Simulation summary

| crystal | space group | case | method | remark | result | measured |
|---|---|---|---|---|---|---|
| Au6Ag5Ge | Immm | (001) surface, 6.1 Å film | DFT-HSE06 | doubtful: it includes the strain energy of another functional's geometry | E$_{surf}$ 0.93 J/m² | - |
| Ni2 Pd1 Sc3 | No. 123 | Fe-for-Ni substitution, 1 out of 8 | DFT (LDA) | - | DOS within ~0.4 eV of E$_F$ 0.696 states/eV per atom | - |
| ordered Sr$_{0.5}$Ca$_{0.5}$ZnSi | No. 164 | neutral antisite Zn on the Si sublattice, supercell of 24 atoms | HSE12s | - | DOS within ~0.4 eV of E$_F$ 0.245 states/eV per atom | - |
| scheelite-type scandium vanadate | No. 88 | - | PET-OMat-S (machine-learned potential) | - | mean atomic volume 10.8 Å3/atom | ScVO4 (I41/amd): volume 11.72 Å³/atom (diffraction) |
| Ga8 N7 P1 | No. 8 | - | MS1 | - | calculated largest energy gap near the Fermi level 0.938 eV; calculated highest occupied to lowest unoccupied eigenvalue gap 0.938 eV | - |
| Ag3 La4 Pd1 | No. 123 | Cd-for-Pd substitution, 1 out of 4 | DFT-HSE06 | - | DOS within ~0.4 eV of E$_F$ 0.707 states/eV per atom | - |
| C1 Hf2 N3 Ta2 | No. 164 | Mo-for-Ta substitution, 1 out of 8 | r²SCAN+SOC | - | substitution energy 1.44 eV | - |
| Ga3 Ir1 Y2 | No. 194 | Ge-for-Ga substitution, 1 out of 18 | DFT-r2SCAN | - | substitution energy 0.49 eV | - |
| As3 S6 Sc1 | No. 11 | Cd-for-As substitution (site 1 of 3), 1 out of 12 | HSE06+D3(BJ) | doubtful: it includes the strain energy of another functional's geometry | substitution energy -0.42 eV | - |
| Fe1 Ga1 Ir1 Ti1 | No. 216 | (110) slab, thickness t = 4.2 Å | DFT-r2SCAN | doubtful | DOS within ~0.2 eV of E$_F$ 0.678 states/eV per atom; spin polarization near the Fermi level -60.79 %; largest atomic spin magnetic moment 2.692 μ_B | - |
| Ba1 Li3 Nb4 O12 | No. 204 | neutral Li vacancy defect, 40-site supercell, all Δμ = 0 relative to the elemental phases | MACE-MPA-0 (machine-learned potential) | - | formation enthalpy 2.03 eV | - |
| Nb2 Pt1 S4 Se2 | No. 12 | - | r²SCAN+D3(BJ) | - | average layer spacing d$_{avg}$ 5.956 Å | - |
| Au4 Cu5 Pt1 | No. 123 | (101) slab, thickness t = 11.0 Å | DFT-r2SCAN | doubtful | DOS within ~0.2 eV of E$_F$ 0.378 states/eV per atom | - |
| Cl6 Cs1 Tc1 | No. 166 | K-for-Cs substitution, 1 out of 4 | DFT-r2SCAN | - | length of lattice vector a 6.687 Å; c-axis lattice parameter 18.34 Å; mean distance between the dopant and its 12 nearest neighbours 3.749 Å; ΔV$_{atom}$/V$_{atom}$ -1.129 % | - |
| Cd2 Te3 Zn1 | No. 5 | - | DFT-HSE06 | - | calculated largest energy gap near the Fermi level 1.657 eV; calculated highest occupied to lowest unoccupied eigenvalue gap 1.657 eV | - |
| H2MnAsO5 | C2/c | neutral Mn vacancy, 36-atom cell | vdW-DF2 | not the ground state | total spin magnetic moment of the cell 9.004 μ_B; largest atomic spin magnetic moment 2.603 μ_B | - |